DFT results

Crystal & Symmetry & Theory & Elastic stiffness c33 [GPa] & Elastic stiffness c44 [GPa] & Elastic stiffness c66 [GPa] & measured \\
\hline
UO2 & Fm-3m & r²SCAN+D3 & 376 & 68.7 & 68.7 & C44 60 GPa (fluorite) \\